Computed values

DFT (r2SCAN) gives Ni5GeSi (space group P4/mmm) (+2% biaxial strain in the (110) plane) an a-axis length of 3.628 Å, a c of 6.257 Å, a theoretical density of 7.955 g/cm^3, a mean distance to the closest neighbouring atom of 2.349 Å, a minimum distance from Ni to its nearest neighbors of 2.282 Å and a d$_{max}$ from Ni to its first coordination shell of 2.768 Å.

DFT (r2SCAN) predicts that Sc$_9$Al$_3$N$_2$ (space group P$\bar{3}$m1, No. 164) (+1.5% (0001) biaxial strain) has an a-axis length of 6.353 Å, a c of 7.638 Å, a theoretical density of 3.194 g/cm^3, a mean distance to the closest neighbouring atom of 2.403 Å, a minimum distance from Sc to its nearest neighbors of 2.198 Å and a d$_{max}$ from Sc to its first coordination shell of 2.220 Å.

Measurements on C4H6N6O3 (C2/c) find a = 12.844, b = 8.919, c = 6.988 Å (100 K, X-ray diffraction, on the paper's own axes). HSE06+D3 gives C$_4$H$_6$N$_6$O$_3$ (space group C2/c, No. 15) an a-axis length of 12.76 Å, a unit-cell parameter b of 8.730 Å, a c of 7.101 Å, a theoretical density of 1.683 g/cm^3, a mean distance to the closest neighbouring atom of 1.144 Å and a β angle of the conventional unit cell of 111.8 deg.

As measured, unstrained Cu3SbSe4 (I-42m) has a = 5.654, c = 11.256 Å (298 K) and a density of 6 g/cm³ (298 K, pycnometric). DFT (r2SCAN) gives permingeatite (Cu$_3$SbSe$_4$) (under uniaxial strain of -1% in the [001] direction) an a-axis length of 5.687 Å, a c of 11.18 Å, a theoretical density of 5.771 g/cm^3, a mean distance to the closest neighbouring atom of 2.425 Å, a minimum distance from Se to its nearest neighbors of 2.397 Å and a d$_{max}$ from Se to its first coordination shell of 2.609 Å.

HSE06+D3 gives OsHBr$_2$Cl$_4$ (space group C2/m, No. 12) (-2% (100) biaxial strain) an a-axis length of 6.734 Å, a unit-cell parameter b of 10.81 Å, a c of 6.287 Å, a theoretical density of 3.898 g/cm^3, a mean distance to the closest neighbouring atom of 2.053 Å and a minimum distance from Cl to its nearest neighbors of 2.270 Å.

DFT (r2SCAN) predicts that PtZn$_2$Ge (space group P6$_3$/mmc, No. 194) has an a-axis length of 4.295 Å, a c of 7.966 Å, a theoretical density of 10.40 g/cm^3 and a mean distance to the closest neighbouring atom of 2.545 Å.

DFT (r2SCAN) predicts that LiAs$_3$O$_8$ (space group C2/m, No. 12) (-3% (001) biaxial strain) has an a-axis length of 7.662 Å, a unit-cell parameter b of 5.127 Å, a c of 6.797 Å, a theoretical density of 4.479 g/cm^3, a mean distance to the closest neighbouring atom of 1.711 Å and a minimum distance from O to its nearest neighbors of 1.620 Å.

DFT (r2SCAN) predicts that RuGe4 (space group P3121) has an a-axis length of 6.177 Å, a c of 7.900 Å, a theoretical density of 7.473 g/cm^3 and a mean distance to the closest neighbouring atom of 2.519 Å.

As measured, unstrained Mn4Si7 (P-4c2) has a = 5.532 Å (298 K). As measured, unstrained Mn4Si7 (tetragonal Mn4Si7 type, P-4c2) has a density of 5.186 g/cm³. DFT (r2SCAN) gives Mn4Si7 (space group P-4c2) (+1.6% uniaxial strain along [001]) an a-axis length of 5.440 Å, a c of 17.42 Å, a theoretical density of 5.364 g/cm^3, a mean distance to the closest neighbouring atom of 2.295 Å, a minimum distance from Si to its nearest neighbors of 2.266 Å and a d$_{max}$ from Si to its first coordination shell of 2.872 Å.

In the lab, Ti9O17 (P-1) shows a = 5.524 Å (X-ray diffraction, on the paper's own axes). DFT (r2SCAN) predicts that Magnéli phase Ti$_9$O$_{17}$ (-1% (010) biaxial strain) has an a-axis length of 5.461 Å, a unit-cell parameter b of 7.157 Å, a c of 14.59 Å, a theoretical density of 4.337 g/cm^3, a mean distance to the closest neighbouring atom of 1.902 Å and a minimum distance from O to its nearest neighbors of 1.825 Å.

Experiment gives C2H8FN4O4P (Cc) a = 6.657, b = 6.995, c = 16.288 Å (single crystal, 119.8 K, single-crystal X-ray diffraction, on the paper's own axes). HSE06+D3 gives C$_2$H$_8$FN$_4$O$_4$P (space group Cc, No. 9) (under uniaxial strain of -1.6% in the [001] direction) an a-axis length of 6.570 Å, a unit-cell parameter b of 6.996 Å, a c of 16.05 Å, a theoretical density of 1.835 g/cm^3, a mean distance to the closest neighbouring atom of 1.151 Å and a minimum distance from P to its nearest neighbors of 1.482 Å.

DFT (r2SCAN) gives SrCrPO$_2$ (space group P4/mmm, No. 123) (pressure: 4 GPa) an a-axis length of 3.914 Å, a c of 4.458 Å, a theoretical density of 4.925 g/cm^3, a mean distance to the closest neighbouring atom of 2.174 Å and a mean Cr-site bond distance (CN = 4) of 1.957 Å.